Calculated properties

Ca2ScAuO6 (Fm-3m) by vdW-DF3-opt1 (remark: without LO-TO splitting) → maximum zone-center phonon frequency (no LO-TO splitting) 838 1/cm
Nb$_{2}$IrCo$_{3}$ (R$\bar{3}$m) by PET-OMat-S (machine-learned potential) (remark: without LO-TO splitting) → maximum zone-center phonon frequency (no LO-TO splitting) 340 1/cm
La$_{2}$PtRhP$_{2}$ (P$\bar{6}$m2) by SevenNet-l3i5 (machine-learned potential) (remark: without LO-TO splitting) → maximum zone-center phonon frequency (no LO-TO splitting) 263 1/cm
Sr$_{3}$Fe$_{2}$O$_{5}$ (Immm), at a pressure of 2 GPa by DFT-PBEsol (remark: doubtful; without LO-TO splitting) → maximum zone-center phonon frequency (no LO-TO splitting) 599 1/cm
YCuMg5 (P4/mmm) by DFT-HSE06 (remark: without LO-TO splitting) → maximum zone-center phonon frequency (no LO-TO splitting) 250 1/cm
WRu4Al3 (I4/mmm), -2.25% uniaxial strain along [100] by DFT-PBEsol (remark: without LO-TO splitting) → maximum zone-center phonon frequency (no LO-TO splitting) 372 1/cm
AuAg4 (I4/m), at 10 GPa by PET-OMat-S (machine-learned potential) (remark: without LO-TO splitting) → maximum zone-center phonon frequency (no LO-TO splitting) 175 1/cm
BaSnF4 (Amm2) by PET-MAD-S 1.6 (machine-learned potential) (remark: without LO-TO splitting) → maximum zone-center phonon frequency (no LO-TO splitting) 350 1/cm; vs experiment: BaSnF4 (P4/nmm): highest zone-centre phonon = 467 cm⁻¹ (powder, Raman at ambient pressure)
BaVN3 (Cmcm), at 4 GPa by PET-MAD-S 1.6 (machine-learned potential) (remark: without LO-TO splitting) → maximum zone-center phonon frequency (no LO-TO splitting) 1191 1/cm
K2NiF4-type Ca$_{2}$SiO$_{4}$, +1.5% [001]/[100] shear strain by DFT-PBEsol (remark: without LO-TO splitting) → maximum zone-center phonon frequency (no LO-TO splitting) 737 1/cm
Sr$_{2}$H$_{4}$SeS$_{3}$ (Cm), ε = -3% along [001], all other strain components zero by HSE06+D3(BJ) (remark: without LO-TO splitting) → maximum zone-center phonon frequency (no LO-TO splitting) 2716 1/cm
Cs3RbTe2 (P-4m2) by vdW-DF3-opt1 (remark: without LO-TO splitting) → maximum zone-center phonon frequency (no LO-TO splitting) 85 1/cm
Pb$_{2}$MgSnSe$_{4}$ (P2/m), uniaxially strained by +1.5% along [010] by DFT-r2SCAN (remark: without LO-TO splitting) → maximum zone-center phonon frequency (no LO-TO splitting) 178 1/cm
ScLaPt$_{2}$Al$_{2}$ (P$\bar{3}$m1) by rev-vdW-DF2 (remark: without LO-TO splitting) → maximum zone-center phonon frequency (no LO-TO splitting) 325 1/cm
HfS (I4$_{1}$md) by DFT-PBEsol (remark: without LO-TO splitting) → maximum zone-center phonon frequency (no LO-TO splitting) 360 1/cm
LaLu3Te4F4 (Imm2) by SevenNet-0 (machine-learned potential) (remark: without LO-TO splitting) → maximum zone-center phonon frequency (no LO-TO splitting) 271 1/cm